First-principles data

* Ge2O8PbSi in Pmmm: PBE (remark: doubtful) min. optical phonon freq. at Γ (imag. as negative) -87.86 cm^-1
* BiLiOS in P4/nmm: LDA min. optical phonon freq. at Γ (imag. as negative) 71.39 cm^-1
* BInN2 in P3m1: PBEsol min. optical phonon freq. at Γ (imag. as negative) 175.2 cm^-1
* Ge3SSe2 in P-3m1: PBE min. optical phonon freq. at Γ (imag. as negative) -107.1 cm^-1
* InGaN2 in P-4m2: GFN1-xTB (tight binding) min. optical phonon freq. at Γ (imag. as negative) 103.0 cm^-1
* cubic CaTiO3 in Pm-3m: r²SCAN (remark: doubtful) min. optical phonon freq. at Γ (imag. as negative) -129.8 cm^-1
* Mn6PdRu in P-6m2: MACE-MPA-0 (machine-learned potential) min. optical phonon freq. at Γ (imag. as negative) 87.63 cm^-1
* BeCd4O8Zn3 in Pm: MACE-MPA-0+D3(BJ) (machine-learned potential) min. optical phonon freq. at Γ (imag. as negative) -206.5 cm^-1
* cubic diamond (carbon), (001) in-plane biaxial strain of -2%: AIREBO (force field) min. optical phonon freq. at Γ (imag. as negative) 1580 cm^-1
* Ge2N8Si3Sn in Pm, (010) in-plane biaxial strain of -1.2%: r²SCAN min. optical phonon freq. at Γ (imag. as negative) 93.21 cm^-1, ε∞ (isotropic average) 4.596, zero-frequency electronic refractive index (directional average) 2.144
* Ge3Si2Sn in I-4m2, (001) in-plane biaxial strain of +3%: GFN1-xTB (tight binding) min. optical phonon freq. at Γ (imag. as negative) 50.73 cm^-1
* HfF4 in P2/c: PBE+D3(BJ) min. optical phonon freq. at Γ (imag. as negative) 93.00 cm^-1
* barium iodide (BaI2) in R-3m: rVV10 min. optical phonon freq. at Γ (imag. as negative) 25.29 cm^-1
* ordered Ge0.9Sn0.1 in Imm2: PET-OMat-S (machine-learned potential) min. optical phonon freq. at Γ (imag. as negative) 49.92 cm^-1
* copper gallium sulfide (CuGaS2) in P4/mmm, under uniaxial strain of -2.4% in the [001] direction, other dimensions fixed: PBE+D3(BJ) min. optical phonon freq. at Γ (imag. as negative) 59.96 cm^-1
* Sr2TiSnO6 in P4/mmm, on the lattice of Ba2TiSnO6: MACE-MPA-0 (machine-learned potential) min. optical phonon freq. at Γ (imag. as negative) -291.9 cm^-1
* C2SiTi in P-4m2: LDA min. optical phonon freq. at Γ (imag. as negative) 259.2 cm^-1
* gold(I) bromide (AuBr), two-dimensional structure, under an in-plane biaxial strain of +2%: PBE min. optical phonon freq. at Γ (imag. as negative) 29.53 cm^-1
* Al2CoRu in P4/mmm, -3% uniaxial deformation along [001]: PBEsol min. optical phonon freq. at Γ (imag. as negative) 184.3 cm^-1
* In2GaAlSb4 in Pmm2: PET-OMAD-S (machine-learned potential) min. optical phonon freq. at Γ (imag. as negative) 42.48 cm^-1
* tungsten triselenide (WSe3) in Pm-3m: r²SCAN min. optical phonon freq. at Γ (imag. as negative) -62.69 cm^-1
* cubic BaTiO3 in Pm-3m: PBEsol min. optical phonon freq. at Γ (imag. as negative) -184.1 cm^-1, ε∞ (isotropic average) 6.803, zero-frequency electronic refractive index (directional average) 2.608, extraordinary minus ordinary refractive index 0.000; vs experiment: refractive index 2.4 (cubic, single crystal, approximate, above Curie point, interferometry); BaTiO3 (P4mm): size of the birefringence 0.07 (single crystal); BaTiO3 (tetragonal perovskite, P4mm): electronic permittivity 5.3 (single crystal, ellipsometry)
* InO2Ta in P-6m2: PBE min. optical phonon freq. at Γ (imag. as negative) 37.52 cm^-1
* zinc-blende gallium arsenide, +4.5% uniaxial deformation along [110]: LDA min. optical phonon freq. at Γ (imag. as negative) 255.5 cm^-1
* CaO4Zn3 in P3m1: rigid-ion Morse (force field) min. optical phonon freq. at Γ (imag. as negative) 41.12 cm^-1
* Pb2NbTiO6 in P4/mmm: PBE min. optical phonon freq. at Γ (imag. as negative) -36.68 cm^-1
* NiAs-type platinum monobismuthide in P6_3/mmc: PBE min. optical phonon freq. at Γ (imag. as negative) 66.09 cm^-1
* CsCl-type AlSc, +4.5% biaxial strain parallel to (111), zero out-of-plane strain: PET-OMAD-S (machine-learned potential) min. optical phonon freq. at Γ (imag. as negative) 237.5 cm^-1
* Co3Cu3V2 in C2/m: PET-OMat-S (machine-learned potential) min. optical phonon freq. at Γ (imag. as negative) 110.8 cm^-1
* Ge2Si2WZr in Amm2: PET-OMat-S (machine-learned potential) min. optical phonon freq. at Γ (imag. as negative) 119.1 cm^-1
* wurtzite AlP in P63mc: PBE min. optical phonon freq. at Γ (imag. as negative) 105.1 cm^-1, ε∞ (isotropic average) 8.178; vs experiment: AlP (F-43m): electronic permittivity 7.54
* Ga4SrTi in P6/mmm: PET-OMat-S (machine-learned potential) min. optical phonon freq. at Γ (imag. as negative) -101.8 cm^-1